First-principles data

compound; space group; experiment; theory; V/N [A^3/atom]
Cs2TiCl6; Fm-3m; volume = 29.64 Å³/atom (diffraction); BEEF-vdW; 33.4